Simulation summary

Within r²SCAN, MgHg4STe4 (space group I-4m2, no. 119) (+0.75% biaxial strain in the (001) plane) (remark: without LO-TO splitting) is found to have a highest zone-center phonon of 266 cm-1.

Zr3Pt6Fe2Co (space group C2/m, no. 12) was studied in BEEF-vdW, where its magnetic moment equals 0.4 μB/atom.

Within r²SCAN, GaAl6BN8 (space group P-4m2, no. 115) is found to have an electron effective mass of 0.42 m_e.

TiV2TaC4 (space group R3m, no. 160) was studied in PET-OMat-S (machine-learned potential), where its volume equals 10 Å³/atom.

TeO3 (space group Pnnm, no. 58) was studied in r²SCAN+D3(BJ)+SOC, where its volume equals 12 Å³/atom. Measurements on TeO3 (R-3c) find a volume of 11.35 Å³/atom (diffraction).

Within MN12-SX, CaAgAsO4 (space group Cmcm, no. 63) is found to have a computed smallest direct gap of 3.955 eV.

YAlIn2N4 (space group P-42m) was studied in PET-OMat-S (machine-learned potential), where its volume equals 15 Å³/atom.

Within PET-OMAD-S (machine-learned potential), Zr4CP3 (space group Pm-3m, no. 221) is found to have a volume of 17 Å³/atom.

Within r²SCAN, MnFe2Pt3 (space group P2/m) (remark: not the ground state) is found to have a volume of 14 Å³/atom.

Ba4Se3Te (space group Pmmm, no. 47) was studied in PET-MAD-S 1.6 (machine-learned potential) (remark: without LO-TO splitting), where its highest zone-center phonon equals 135 cm-1.

Within HSE06, BaCrF6 (space group R-3) is found to have a largest spin moment on one atom of 1.733 μB.

Cu2P (space group Fm-3m, no. 225) was studied in OFR2, where its density of states within about 0.2 eV of the Fermi level equals 0.395 states/eV per atom and its mean Fermi velocity equals 7.690 10⁵ m/s.

Within HSE06, Ti3N4 (space group R-3m, no. 166) is found to have a computed band gap of 0.6 eV. Measurements on Ti3N4 (phase not stated) find an optical gap of 0.93 eV.

BeCuAs (space group R-3m, no. 166) was studied in r²SCAN, where its density equals 5.790 g/cm³, its mean distance to the nearest neighbour equals 2.369 Å, its lattice constant a equals 3.898 Å, its lattice constant c equals 19.29 Å and its mean distance from the As site to its 8 nearest neighbours equals 2.404 Å.

L12 Pt3Ni (space group Pm-3m) (+6.75% shear strain between [110] and [001]) was studied in vdW-DF-C09 (remark: doubtful), where its energy relative to the unstrained cell equals 24.61 meV/atom.

Within r²SCAN+rVV10, Pb3Bi2Te6 (space group R-3m, no. 166) is found to have a hole mass (harmonic mean over directions) of 0.153 m_e.

TiTaHfRu3 (space group P3m1) was studied in r²SCAN, where its formation energy equals -0.7 eV/atom.

Within PBEsol, Ba3TaN3 (space group Cmcm, no. 63) is found to have an electron effective mass of 0.33 m_e.

Within HISS, Al2B (space group P-3m1) is found to have a volume of 13 Å³/atom.

CsKHgTe (space group F-43m, no. 216) was studied in BLYP, where its computed smallest direct gap equals 2.039 eV.

Within PBEsol, Hf2TaTi3N6 (space group R32, no. 155) is found to have a volume of 10 Å³/atom.

Within PBEsol, TiTa3Si2 (space group Fmm2, no. 42) (+1% biaxial strain in the (001) plane) is found to have a lowest optical phonon at the zone centre (negative if imaginary) of 110.1 cm⁻¹.

Pt7Ag (space group Fm-3m, no. 225) was studied in PBEsol (remark: doubtful), where its density of states within about 0.2 eV of the Fermi level equals 1.313 states/eV per atom.

YAg2Al (space group P63/mmc) (on the lattice of YPd2Al) was studied in LAK, where its density of states within about 0.2 eV of the Fermi level equals 0.547 states/eV per atom.